## ZrO2: monoclinic ZrO2 with 1 H added, in charge state +1, structure c8299c
Our DFT code (PBEsol) results
energy from the start: -0.69 eV

## HgNbO3 (space group P-1)
r2SCAN+rVV10 results
net magnetic moment: 0.00 μB/atom

## BaCuGe (space group P63/mmc)
r2SCAN+rVV10 results
net magnetic moment: 0.00 μB/atom

## Cs3(HF2)2I (space group Amm2)
r2SCAN+rVV10 results
density: 4.29 g/cm³
energy above competing phases: 22 meV/atom
cohesive energy: 3.50 eV/atom

## LiBeAs (space group P4/nmm), (001) face
r2SCAN+rVV10 results
surface energy: 0.49 J/m2

## PbF4 (space group I4/mmm)
HSE06 results
theoretical band gap: 3.91 eV

## PbUO4 (space group Pbcm)
HSE06 results
theoretical band gap: 3.14 eV

## BN: monolayer hexagonal BN with 2 C and 2 O added, structure f21abe
Our DFT code (PBEsol) results
energy from the start: 1.23 eV

## WC electrode on a bilayer dielectric of 2.2-nm-thick HfO2 and 0.5-nm-thick SiO2 with 1 carbon and 2 nitrogen atoms in the oxygen plane
Tsu-Esaki tunnelling with the PBEsol/HSE06 barrier and PBEsol band mass results
log10 of the gate leakage: -4.03 A/cm²

## matlockite PbClF
HSE06+D3 results
volume: 19.9 Å³/atom
measured: volume 20.40 Å³/atom (diffraction)

## W2B4H (space group P3m1), spin polarization neglected
r2SCAN results
volume: 8.5 Å³/atom

## doped Si layer (d = 48 nm, N_P = 7×10²⁰ cm⁻³) on a substrate with N_In = 4×10¹⁸ cm⁻³ after t = 0.001 s at T = 1250 °C
VASP (LDA) results
drive-in: 5.44 nm
sheet resistance: 97.2 Ω/sq
slope at the junction: 0.906 nm/decade
active dopant at the surface: 43.1 10¹⁹ cm⁻³